Within TM, BiInSb$_2$Te$_6$ (C2, No. 5) (58% unlike-species pairs, C2 ordering) (remark: doubtful: it includes the strain energy of another functional's geometry) is found to have a relative energy taking the Imm2 atomic ordering with 67% unlike-species pairs as zero of 0.373 meV atom⁻¹.

Within HSE06, ordered Hf$_{0.5}$Ti$_{0.5}$Zr$_2$Si$_2$ (P4/m, No. 83) (biaxial ε$_∥$ = +2%, (001) plane) is found to have a volume per atom of 18.4 A^3/atom.

Within SevenNet-l3i5 (machine-learned potential), intermetallic Co$_{13}$Ir$_3$ (P4/mmm, No. 123) is found to have a volume per atom of 11.6 A^3/atom.

Within r2SCAN, the magnesium zirconium lead oxide Mg$_2$ZrPbO$_6$ (R3, No. 146) (remark: doubtful) is found to have a m$_h$* (harmonic average over directions) of 2.046 m0.

the indium hafnium tungsten oxide In$_4$Hf$_2$WO$_{12}$ (P1, No. 1) was studied in SCAN (remark: doubtful: it includes the strain energy of another functional's geometry), where its E$_f$ equals -2.42 eV per atom.

Ga$_3$PNSb (P3m1, No. 156) was studied in LDA (remark: without LO-TO splitting), where its highest Γ-point phonon frequency equals 576 cm⁻¹.

intermetallic Ru$_5$Rh$_3$ (Im-3m, No. 229) was studied in HISS, where its magnetic moment equals 2.15 μB per atom.

BaIrIn2 (Cmcm) (at 3 GPa) was studied in r2SCAN, where its volume per atom equals 24.8 A^3/atom. As measured, BaIrIn2 (Cmcm) at ambient pressure has a volume of 25.71 Å³/atom (diffraction).

Within PBEsol, the magnesium nickel oxide MgNi$_2$O$_4$ (I4$_1$/a, No. 88) (FM ordering) is found to have a unit cell dimension a of 5.841 Å, a lattice constant c of 8.072 Å, a crystallographic density D$_x$ of 4.961 g/cc and an average distance from each atom to its closest neighbor of 1.885 Å.

Within vdW-DF3-opt1, intermetallic TiNb$_2$Sn (P4$_2$/mmc, No. 131) is found to have an E$_f$ of -0.21 eV per atom.

the titanium molybdenum arsenide TiMoAs$_2$ (Pmc2$_1$, No. 26) (+2% uniaxial deformation along [001]) was studied in r2SCAN, where its distance from Ti to its farthest first-shell neighbor equals 2.944 Å and its average transverse strain equals -0.617 %.

Within revPBE0, ordered Cd$_{0.5}$Hg$_{0.5}$Se$_{0.25}$Te$_{0.75}$ (Ima2, No. 46) is found to have a calculated band-gap energy of 1.02 eV.